1. TiVIr2 in Cmcm, No. 63: r2SCAN meta-GGA maximum ρλ over the transport axes 21.1 ×10⁻¹⁶ Ω m²
2. Ga4SnS7 in Pc, No. 7: r2SCAN meta-GGA pressure derivative of the band gap 83.5 meV/GPa, computed change in band gap per unit volumetric strain -2.84 eV, computed dE_g^dir/d ln V -4.05 eV, bulk modulus 34.0 GPa
3. Ba6Al5N in R-3c, No. 167: r2SCAN meta-GGA bulk modulus B_0 28 GPa
4. Sn(NH3)2F4 in P21/c, No. 14: r2SCAN+rVV10 elastic tensor component C44 15.8 GPa, elastic tensor component C55 15.7 GPa, elastic tensor component C66 6.1 GPa, elastic tensor component C15 -13.0 GPa, elastic tensor component C25 -3.2 GPa, elastic tensor component C35 -8.0 GPa
5. NaSn2IBr4 in C2/m, No. 12: HSE06 hybrid DFT computed E_g (direct) 2.93 eV, computed band-gap energy (incl. SOC) 2.74 eV, computed E_g^dir (with SOC) 2.76 eV
6. Ca2CuN2 in I4/mmm, No. 139: r2SCAN meta-GGA absolute value of the nuclear quadrupole coupling constant of copper 66.8 MHz, max. NQR freq. (Cu) 33.4 MHz, principal EFG component V_zz at the N site -0.81 ×10²¹ V/m², η of the EFG at N 0.00, absolute value of the nuclear quadrupole coupling constant of nitrogen 0.400 MHz, max. NQR freq. (N) 0.300 MHz
7. TmAc2ScS6 in P21/c: r2SCAN meta-GGA NN Sc–S separation 2.55 Å, NN Tm–S separation 2.64 Å, NN Ac–S separation 2.98 Å
8. SrCaS2 in P63/mmc, No. 194: r2SCAN+rVV10 average electron effective mass 0.52 m0
9. Na3HBrCl in P21/m, No. 11: r2SCAN+rVV10 absolute value of the nuclear quadrupole coupling constant of bromine 10.4 MHz, max. NQR freq. (Br) 6.01 MHz, principal EFG component V_zz at the Cl site -0.58 ×10²¹ V/m², η of the EFG at Cl 0.05, absolute value of the nuclear quadrupole coupling constant of chlorine 1.15 MHz, max. NQR freq. (Cl) 0.573 MHz
10. Ba8Rh3Se in R-3m: r2SCAN+rVV10 elastic tensor component C11 33.8 GPa, elastic tensor component C12 12.4 GPa, elastic tensor component C13 7.9 GPa, elastic tensor component C33 12.0 GPa, elastic tensor component C44 4.9 GPa, elastic tensor component C14 1.5 GPa
11. SrCe2N3 in P63/mmc, No. 194: r2SCAN meta-GGA enthalpy of formation -1.49 eV/atom
12. Ba3Pd2O7 in I4/mmm, No. 139: r2SCAN meta-GGA enthalpy of formation -1.78 eV/atom
13. PdPt6Zn in P4/mmm, No. 123: r2SCAN meta-GGA average interband contribution to Im(ε) in the 800–2500 nm range 61
14. NiGa2S4 in C2, No. 5: HSE06 hybrid DFT computed E_g (direct) 2.30 eV [experiment: NiGa2S4 (P-3m1): smallest direct gap = 1.71 eV (0 K, direct absorption edge against temperature)]
15. beta-Ti6Sn5: r2SCAN meta-GGA net magnetization 0.00 μB/atom
16. Li2UV2Se6 in C2/m, No. 12: r2SCAN meta-GGA net magnetization 0.55 μB/atom
17. Lu2PuO6 in Immm, No. 71: HSE06 hybrid DFT computed E_gap 1.75 eV
18. SrTaO2N in Pmn21, No. 31: r2SCAN meta-GGA volume per atom 13.1 Å³/atom
19. AgIr2S4 in Fd-3m: r2SCAN meta-GGA Ag 4d projected DOS at the Fermi level (states/eV per Ag atom) 0.43, Ir 5d projected DOS at the Fermi level (states/eV per Ir atom) 0.97, S 3p projected DOS at the Fermi level (states/eV per S atom) 0.67
20. Mg6AlSn in Amm2: r2SCAN meta-GGA imaginary dielectric function ε_2 (interband only) at 0.5 eV 139, imaginary dielectric function ε_2 (interband only) at 0.75 eV 106, imaginary dielectric function ε_2 (interband only) at 1 eV 80, imaginary dielectric function ε_2 (interband only) at 1.25 eV 59, imaginary dielectric function ε_2 (interband only) at 1.5 eV 41, imaginary dielectric function ε_2 (interband only) at 2 eV 19
21. CaBi2Se4 in Cmcm, No. 63: r2SCAN shifted to the HSE06 gap + SOC computed absorption edge offset above E_g 0.25 eV, direct absorption onset at α = 10 μm⁻¹ 1.44 eV, optical absorption coefficient for vertical transitions at a wavelength of 589 nm 39 per μm, maximum theoretical PV efficiency for a 0.5-micrometer-thick absorber (direct absorption only) 10.2 %
22. Nb4FeSi in P4/mcc: r2SCAN meta-GGA smallest iron–iron separation d_min 2.49 Å, smallest silicon–silicon separation d_min 2.49 Å, NN Nb–Fe separation 2.62 Å
23. Ca2Zn5Ga3 in Ibam, No. 72: r2SCAN meta-GGA Ca 3d projected DOS at the Fermi level (states/eV per Ca atom) 0.40, Zn 3d projected DOS at the Fermi level (states/eV per Zn atom) 0.012, Ga 4s projected DOS at the Fermi level (states/eV per Ga atom) 0.033, Ga 4p projected DOS at the Fermi level (states/eV per Ga atom) 0.54
24. C14H12N2O2 in P21/c, No. 14: r2SCAN+rVV10 m_h* at 26° from [101] 2.5 m0, m_h* along b 2.5 m0, m_h* at 28° from [10−1] 5.3 m0